First-principles data

Q: What does PBE+U give for Co2V4O13 (C2/m)?
A: The ΔHf is -1.9 eV per atom.

Q: What does MACE-MPA-0 (machine-learned potential) give for MnFe2CoPd8 (Pmm2, orthorhombic)?
A: The arithmetic mean of the Voigt and Reuss shear moduli is 72.82 GPa and the E_Hill is 190.1 GPa.

Task: estimate the DFT-PBE result for AgAlB4C4 (P2/m) (-1% uniaxial strain along [001]).
Answer: strain energy per atom 0.506 meV/atom and applied uniaxial stress (σ > 0 for tension) -1.164 GPa

Q: What does DFT-r2SCAN give for HfZr2TiO8 (I-4, tetragonal) ((001)-plane biaxial strain: +1%)?
A: The cell length a is 5.075 Å, the lattice parameter c is 10.38 Å, the density is 6.668 g/cm3, the mean NN distance is 1.982 Å, the shortest O–neighbor distance in the first coordination shell is 1.861 Å and the d_max from O to its first coordination shell is 2.215 Å.

Q: What does PBEsol+D3(BJ) give for Cd3ZnSe4 (Pm, monoclinic) (+0.8% [100] uniaxial strain)?
A: The calculated bandgap is 0.5 eV.

Q: What does DFT-PBE give for Na2SeO (P31m, trigonal) (in the Na2SO lattice)?
A: The mean NN distance is 2.096 Å and the Se-site bond distance averaged over the first neighbor shell is 1.878 Å.

Task: estimate the DFT-r2SCAN result for Sn2CGe (Pmm2, orthorhombic) (at 3 GPa).
Answer: density of states N(E) averaged over approximately EF ± 0.2 eV 0.255 states/eV per atom and mean Fermi speed 8.481 10⁵ m/s

Task: estimate the DFT-PBEsol result for NbMo5N6 (P-3m1, trigonal).
Answer: calculated bandgap 0.0 eV

Q: What does DFT-PBEsol give for zinc blende ZnS?
A: The VRH Poisson's ratio is 0.308, the longitudinal wave velocity of the polycrystalline aggregate is 5.474 km/s, the polycrystalline transverse sound velocity is 2.884 km/s and the Debye temperature from elastic constants is 358.6 K.
In experiments on ZnS (F-43m), the Poisson's ratio is 0.31 (sphalerite), the longitudinal speed of sound is 5.51 km/s (β), the transverse speed of sound is 2.56 km/s (sphalerite) and the Debye temperature is 339 K (zincblende, calorimetric, low-temperature limit).

Task: estimate the HSE06@PBE result for a 2D sheet of PtTe2 (in-plane εxx = εyy = +2%).
Answer: conduction band minimum below the vacuum level 4.0 eV

Task: estimate the AM05 result for CsCu2Br3 (Cmcm).
Answer: average volume per atom 30 Å3/atom
In experiments on CsCu2Br3 (Cmcm), the volume is 29.52 Å³/atom (diffraction).

Q: What does GW (G₀W₀@PBEsol) give for rutile SnO2 (P42/mnm)?
A: The calculated Eg^dir is 1.929 eV.
Experimentally, it has a band gap of 3.6 eV (tetragonal).

Q: What does PBE+D3(BJ) give for TaMoP2Cl2 (P-6m2) (at 4 GPa)?
A: The average volume per atom is 16 Å3/atom.

Task: estimate the SevenNet-l3i5 (machine-learned potential) result for GeTiO3 (Pm-3m, cubic).
Answer: average volume per atom 12 Å3/atom

Task: estimate the HSE06@PBE result for ZrSnSSe3 (P3m1, trigonal).
Answer: calculated Eg^dir 1.802 eV

Q: What does PBE+U give for BaEu2MoO6 (Fm-3m, cubic)?
A: The maximum spin magnetic moment on a single atom is 6.740 Bohr magnetons.

Task: estimate the PET-MAD-S 1.6+D3(BJ) (machine-learned potential) result for KAgTe (P4/nmm, tetragonal).
Answer: wavenumber of the lowest-lying optical phonon at the Brillouin zone centre (negative if imaginary) 34.01 cm^-1

Q: What does r2SCAN+D3(BJ) give for In2AlSb3 (P3m1, trigonal)?
A: The average volume per atom is 32 Å3/atom.

Task: estimate the DFT-PBE result for ZnGa2S4 (Aem2).
Answer: average volume per atom 22 Å3/atom

Q: What does BKS (force field) give for SiO2 (Fddd, orthorhombic) ((001)-plane biaxial strain: -0.5%)?
A: The average volume per atom is 14 Å3/atom.
Measurements on unstrained SiO2 (P3121) find a volume of 12.58 Å³/atom (diffraction).

Q: What does r2SCAN+D4 give for wurtzite AlSb ((11-20)-plane biaxial strain: +1%)?
A: The average volume per atom is 30 Å3/atom.
Experiment gives unstrained AlSb (F-43m) a volume of 28.86 Å³/atom (diffraction).

Task: estimate the PET-OMAD-S (machine-learned potential) result for Cs2Ge2Cl3Br3 (P-4m2, tetragonal) (at 1.5 GPa).
Answer: average volume per atom 29 Å3/atom

Q: What does DFT-r2SCAN give for layered perovskite Sr2TiO4 ((100)-plane biaxial strain: -0.75%)?
A: The strain energy per atom is 1.440 meV/atom and the average in-plane stress (σxx + σyy)/2 (tensile > 0) is -2.303 GPa.

Q: What does PET-OMAD-S (machine-learned potential) give for LaH2F (P6/mmm, hexagonal) (-1% [11-20] uniaxial strain)?
A: The average volume per atom is 17 Å3/atom.

Q: What does WC give for a 2D sheet of WS2 (in-plane εxx = εyy = +2%)?
A: The conduction band minimum below the vacuum level is 4.2 eV.

Q: What does DFT-PBE give for In8P2As3Sb3 (P3m1, trigonal)?
A: The average volume per atom is 31 Å3/atom.

Task: estimate the DFT-PBEsol result for L12 MnPt3 (Pm-3m).
Answer: cell length a 3.872 Å, density 18.32 g/cm3, mean NN distance 2.738 Å, shortest Mn–neighbor distance in the first coordination shell 2.738 Å and d_max from Mn to its first coordination shell 2.738 Å
As measured, MnPt3 (Pm-3m) has a = 3.89 Å.

Task: estimate the DFT-r2SCAN result for Hf3ZrTi2N6 (P-1) (+1.6% biaxial strain in the (001) plane).
Answer: d_max from N to its first coordination shell 2.281 Å and strain along the (001) plane normal -1.207 %

Task: estimate the DFT (LDA) result for a 2D sheet of CdPSe3 (in-plane εxx = εyy = +2%).
Answer: calculated bandgap 1.1 eV

Q: What does DFT-PBEsol give for a 2D sheet of In5GaTe2Se4 (in-plane εxx = εyy = +1.5%)?
A: The mean NN distance is 2.654 Å, the thickness t measured between outermost atomic centres is 5.478 Å, the shortest Ga–neighbor distance in the first coordination shell is 2.502 Å and the d_max from Ga to its first coordination shell is 2.609 Å.

Task: estimate the DFT-PBE result for Ga2AlSb3 (Imm2, orthorhombic) (at 3 GPa).
Answer: cell length a 4.331 Å, b 12.95 Å, lattice parameter c 6.084 Å, density 5.176 g/cm3, mean NN distance 2.640 Å and shortest Ga–neighbor distance in the first coordination shell 2.638 Å

Task: estimate the SevenNet-0 (machine-learned potential) result for In3GaAs4 (Pmm2) (-1% biaxial strain in the (001) plane).
Answer: average volume per atom 28 Å3/atom